Simulation summary

DFT (PBEsol) run on Fe13Mn3 (P4/mmm, No. 123), -1.5% equibiaxial strain in (001) finished: volume per atom = 10.6 Å^3/atom
MACE-MPA-0 (machine-learned potential) run on In6Sn (C2/m, No. 12), -0.75% equibiaxial strain in (001) (remark: doubtful: it relaxed to a cell whose proportions differ from the given one's by over 8%) finished: E(ε) − E(0) = 0.229 meV atom⁻¹, average in-plane stress (tensile positive) = -0.175 GPa
DFT (PBEsol) run on B11 ZrAg (P4/nmm), -1.5% biaxial strain in the (100) plane finished: volume per atom = 19.2 Å^3/atom; vs lab value: unstrained ZrAg (P4/nmm): volume 19.85 Å³/atom (diffraction)
DFT (PBEsol) run on Cs4PCl (P-6m2, No. 187) (remark: doubtful) finished: hole effective mass m_h* harmonically averaged over directions = 2.073 m_e
DFT (PBEsol) run on BaSrSn2S6 (P-6m2) finished: ΔH_f = -1.00 eV per atom
DFT-LDA run on SnSi5 (P3m1, No. 156), +1.2% equibiaxial strain in (0001) finished: volume per atom = 22.0 Å^3/atom
MACE-MPA-0 (machine-learned potential) run on La2FeAlO6 (P4/mmm, No. 123) finished: G_H = 103.1 GPa, polycrystalline Young's modulus (Hill) = 259.4 GPa
DFT (PBE) run on Cd2SeTe (R-3m, No. 166) finished: ΔH_f = -0.36 eV per atom
WC run on SrCu2Ga (R-3m, No. 166), uniaxial [0001] strain of -0.5% finished: calculated E_gap = 0.00 eV
PBE+U run on Cs2Ti6V2O17 (C2/m) finished: lattice parameter a = 16.86 Å, lattice parameter b = 3.843 Å, c-axis lattice parameter = 12.12 Å, conventional-cell β = 98.80 °
DFT (PBEsol) run on PbSi6C (P1, No. 1) finished: volume per atom = 18.6 Å^3/atom
DFT (PBEsol) run on YTiZr2 (P3m1, No. 156) finished: density of electronic states g(E) within roughly 0.4 eV on either side of the Fermi level = 1.335 states/eV per atom
SevenNet-0 (machine-learned potential) run on Hf2TiN2 (R3m) finished: ΔH_f = -1.50 eV per atom
DFT-LDA run on CuZnO2 (P-6m2, No. 187) (remark: doubtful) finished: maximum atom-resolved spin moment = 0.000 μ_B
vdW-DF-cx run on ScAl3O6 (Cm, No. 8), +3.6% (100) biaxial strain, out-of-plane dimension fixed (remark: doubtful) finished: hole effective mass m_h* harmonically averaged over directions = 3.122 m_e
r2SCAN meta-GGA run on rubidium hexafluorophosphate (RbPF6) (R-3, No. 148) (remark: doubtful: two programs disagree under PBEsol) finished: volume per atom = 14.2 Å^3/atom
r2SCAN meta-GGA run on SnCdSSe (R3m, No. 160), constrained to the SnGeSSe lattice finished: mean distance to the closest neighbouring atom = 2.725 Å, average Cd-site bond length (6 nearest neighbors) = 2.849 Å
MACE-MPA-0 (machine-learned potential) run on cubic strontium titanate (Pm-3m, No. 221), uniaxial [111] strain of +2.25% finished: E(ε) − E(0) = 5.112 meV atom⁻¹, uniaxial stress σ (positive in tension) = 5.882 GPa
r2SCAN meta-GGA run on Hf2Ti2VN5 (C2/m, No. 12), -1% equibiaxial strain in (001) finished: density of electronic states g(E) within roughly 0.2 eV on either side of the Fermi level = 0.333 states/eV per atom, E(ε) − E(0) = 4.050 meV atom⁻¹, average in-plane stress (tensile positive) = -6.179 GPa
DFT (PBEsol) run on Pb6SeTe5 (P2/m) finished: ΔH_f = -0.40 eV per atom
GFN1-xTB (tight binding) run on PbSi2N4 (Imma, No. 74) finished: hole effective mass m_h* harmonically averaged over directions = 1.735 m_e, G_H = 129.4 GPa, polycrystalline Young's modulus (Hill) = 314.2 GPa, VRH Poisson's ratio = 0.214, longitudinal acoustic velocity (polycrystalline average) = 7.063 km/s
GW (G₀W₀@PBE) run on SrAl2HfO6 (P4/mmm, No. 123) finished: calculated E_gap = 3.64 eV
DFT (PBEsol) run on Mo3Cr3Si2 (R32), -1.5% uniaxial strain along [0001] finished: lattice parameter a = 6.656 Å, c-axis lattice parameter = 7.984 Å, crystal density = 8.131 g/cm3, mean distance to the closest neighbouring atom = 2.390 Å, min. Cr–1NN distance = 2.337 Å, longest Cr–X distance (X = first-shell neighbor) = 2.896 Å
PET-OMat-S (machine-learned potential) run on Co3Fe (C2/m, No. 12) finished: volume per atom = 11.1 Å^3/atom